CsO (Cmce), +0.75% uniaxial strain along [010]; DFT-r2SCAN (remark: without LO-TO splitting); highest optical phonon frequency at Γ: 823 1/cm; vs measured: unstrained CsO (Immm): highest zone-centre phonon = 742 cm⁻¹ (by Raman scattering)
SnCdS2 (C2/m); HSEsol; calculated energy band gap: 0.18 eV
Ru4NbWTi2 (P4/mmm); r2SCAN+D3(BJ); ΔHf: -0.38 eV per atom
AlWTi (Fmm2); DFT (LDA); electronic density of states near the Fermi level (within about 0.2 eV): 0.848 states/eV per atom
tetragonal germanium phosphide; MS-B86bl (remark: doubtful: it includes the strain energy of another functional's geometry); total-energy difference E − E_P-3m1: 30.84 meV atom⁻¹
Cd2InTlF4Cl2 (I4mm); DFT (LDA); calculated minimum direct band gap: 2.234 eV
SrPbCu2P2 (P-3m1); DFT-HSE06; elastic constant C33: 103.4 GPa; elastic constant C44: 39.27 GPa; ν (Hill average): 0.249; longitudinal wave velocity of the polycrystalline aggregate: 4.470 km/s; polycrystalline transverse sound velocity: 2.585 km/s; ΘD (elastic): 312.2 K
InScLu (P4/nmm), with the lattice vectors of LaScIn; vdW-DF-cx; electronic density of states near the Fermi level (within about 0.2 eV): 1.484 states/eV per atom
cubic cadmium selenide (F-43m), -2% equibiaxial strain in (110); DFT-HSE06; lowest zone-center optical phonon frequency (negative if imaginary): 166.7 1/cm
Zr3SeTe5 (P3m1), +0.8% equibiaxial strain in (0001); mBEEF; electronic density of states near the Fermi level (within about 0.2 eV): 0.185 states/eV per atom
GeS2 (germanium disulfide) (P3121), +0.75% equibiaxial strain in (0001); DFT-PBEsol; calculated energy band gap: 1.74 eV; vs measured: unstrained GeS2 (amorphous): optical gap = 3.2 eV (298 K, approximate)
V2MgS6 (C2/m); SOGGA11-X; calculated energy band gap: 3.23 eV
NbTiHfGe (P4mm); DFT-r2SCAN; lowest zone-center optical phonon frequency (negative if imaginary): 133.2 1/cm
SeO2 (selenium dioxide) (Fdd2); DFT-PBEsol (remark: without LO-TO splitting); highest optical phonon frequency at Γ: 805 1/cm
Ga (gallium) (R-3m), P = 1 GPa; DFT-PBEsol (remark: without LO-TO splitting); highest optical phonon frequency at Γ: 287 1/cm; vs measured: Ga (Cmce) at ambient pressure: highest zone-centre phonon = 246 cm⁻¹ (Raman scattering)
B1 indium phosphide; revTPSS; average volume per atom: 20.6 Å3/atom; vs measured: InP (F-43m): volume = 25.03 Å³/atom (diffraction)
In4B2As3Sb3 (P3m1); DFT-r2SCAN (remark: doubtful: two programs disagree under PBEsol); volumetric mass density: 5.542 g/cm^3
AlSeH (P1), with the lattice vectors of GaSeH; MACE-MPA-0+D3(BJ) (machine-learned potential) (remark: doubtful; without LO-TO splitting); highest optical phonon frequency at Γ: 4103 1/cm
ordered Mg0.5Zn0.5S0.625Se0.375 (R3m); DFT-r2SCAN; me*: 0.22 m₀
ZrMoCN (P-6); DFT-r2SCAN; average volume per atom: 12.2 Å3/atom
Ru3TaSc2Si3 (Amm2); PET-MAD-S 1.6 (machine-learned potential); lowest zone-center optical phonon frequency (negative if imaginary): 99.93 1/cm
Ga3Co4Ge (P4/mmm), +1% uniaxial deformation along [110], cell otherwise fixed; PET-OMat-S (machine-learned potential) (remark: without LO-TO splitting); highest optical phonon frequency at Γ: 230 1/cm
Zn5S3SeTe (R3m); MACE-MPA-0 (machine-learned potential); elastic constant C44: 20.80 GPa; ν (Hill average): 0.310; longitudinal wave velocity of the polycrystalline aggregate: 4.404 km/s; polycrystalline transverse sound velocity: 2.310 km/s; ΘD (elastic): 272.0 K
Ba2Fe2Rh2BiAs3 (C2); DFT-PBEsol; electronic density of states near the Fermi level (within about 0.2 eV): 0.620 states/eV per atom; arithmetic mean of the Voigt and Reuss shear moduli: 36.42 GPa; E_Hill: 94.09 GPa; ν (Hill average): 0.292; longitudinal wave velocity of the polycrystalline aggregate: 3.926 km/s; polycrystalline transverse sound velocity: 2.130 km/s